Simulation summary

DFT (PBEsol) run on half-Heusler ErPdSb finished: lattice constant a = 6.512 Å; vs measured: a = 6.472 Å (single crystal, single-crystal X-ray diffraction)